Computed values

According to r²SCAN+rVV10, NaLiTe (P4/nmm) has a mean atomic volume of 25 Å³/atom. When NaLiTe (Pnma) is measured, the volume is 25.07 Å³/atom (diffraction).
According to r²SCAN+D3(BJ)-ATM, β-LaS2 has a mean atomic volume of 23 Å³/atom. In experiments on LaS2 (Pnma), the volume is 22.93 Å³/atom (diffraction).
According to DFT-PBEsol, hexagonal MgScGa (P63/mmc) has a mean atomic volume of 19 Å³/atom.
According to DFT-PBEsol, tetragonal SmTiGe (I4/mmm) has a mean atomic volume of 21 Å³/atom. In the lab, SmTiGe (I4/mmm) shows a volume of 21.49 Å³/atom (diffraction).
At the PET-OMat-S (machine-learned potential) level, Cu3Ag3Sn2Sb2 (Pm) shows a mean atomic volume of 20 Å³/atom.
At the EAM (force field) level, Fe5Co3PtNi (P4mm) (remark: doubtful: it relaxed to a cell whose proportions differ from the given one's by over 8%) shows a mean atomic volume of 11 Å³/atom.
According to SevenNet-l3i5+D3(BJ) (machine-learned potential), triclinic Zn4SeTe2S (P1) has a mean atomic volume of 25 Å³/atom.
According to DFT-PBEsol, tetragonal SrPt2GaGe (P4/nmm) has a mean atomic volume of 19 Å³/atom.
According to DFT-r2SCAN, tetragonal Y2ScAg (P4/mmm) has a mean atomic volume of 27 Å³/atom.
According to DFT-r2SCAN, orthorhombic Pd3Au4 (Immm) has a mean atomic volume of 16 Å³/atom.
At the SevenNet-0 (machine-learned potential) level, Tl2ReCl2Br4 (C2/m) (remark: not the ground state; doubtful: it relaxed to a cell whose proportions differ from the given one's by over 8%) shows a mean atomic volume of 34 Å³/atom.
At the DFT-r2SCAN level, Mg2GeSiN4 (Pmn21) shows a mean atomic volume of 11 Å³/atom.
At the SevenNet-l3i5+D3(BJ) (machine-learned potential) level, rhombohedral SbAlO3 (R3m) shows a mean atomic volume of 11 Å³/atom.
According to DFT-HSE06, orthorhombic NaO (Cmce) has a mean atomic volume of 13 Å³/atom. When NaO (P-62m) is measured, the volume is 12.48 Å³/atom (diffraction).
At the DFT-r2SCAN level, orthorhombic Pu (Fddd) shows a mean atomic volume of 17 Å³/atom. As measured, Pu (P21/m) has a volume of 20.03 Å³/atom (diffraction).
According to r²SCAN+D3(BJ), monoclinic Hf2Zr2S5Te3 (Pm) has a mean atomic volume of 26 Å³/atom.
At the DFT-r2SCAN level, tetragonal BaSrCd2Cr4O16 (P-4m2) shows a mean atomic volume of 15 Å³/atom.
At the DFT-PBEsol level, tetragonal Sc3Ir2Ni (P4/mmm) shows a mean atomic volume of 16 Å³/atom.
According to SevenNet-l3i5 (machine-learned potential), orthorhombic La2TiZnBiAsO2 (I212121) has a mean atomic volume of 22 Å³/atom.
According to EAM (force field), monoclinic Ti4Ta4W3 (C2/m) has a mean atomic volume of 17 Å³/atom.
According to MACE-MPA-0 (machine-learned potential), B1 USb has a mean atomic volume of 30 Å³/atom. In experiments on USb (Fm-3m), the volume is 29.66 Å³/atom (diffraction).
At the DFT-PBEsol level, tetragonal Mn4Fe4Co (I4/mmm) shows a mean atomic volume of 11 Å³/atom.
According to r²SCAN+rVV10, orthorhombic ScNiLiAl (Imm2) has a mean atomic volume of 14 Å³/atom.
At the optPBE-vdW level, monoclinic Cu2In2TeS3 (C2) shows a mean atomic volume of 24 Å³/atom.
According to DFT-r2SCAN, monoclinic CaAg3Ga3 (P21/m) has a mean atomic volume of 19 Å³/atom.
According to DFT-PBEsol, monoclinic RuIr2Co (Cm) has a mean atomic volume of 13 Å³/atom.
At the MACE-MPA-0 (machine-learned potential) level, CsLiSeO4 (F-43m) shows a mean atomic volume of 20 Å³/atom.
At the DFT-r2SCAN level, cubic TlTaF6 (Fm-3m) shows a mean atomic volume of 26 Å³/atom.
At the SOGGA level, tetragonal WPt3 (I4/mmm) shows a mean atomic volume of 15 Å³/atom.
At the DFT-r2SCAN level, CoNi3Cu2 (P3m1) shows a mean atomic volume of 11 Å³/atom.
At the PET-OMat-S (machine-learned potential) level, monoclinic Li2Mn3Te4 (Cm) shows a mean atomic volume of 28 Å³/atom.
According to r²SCAN+rVV10, Sn3Pt2S10 (C2/m) has a mean atomic volume of 22 Å³/atom.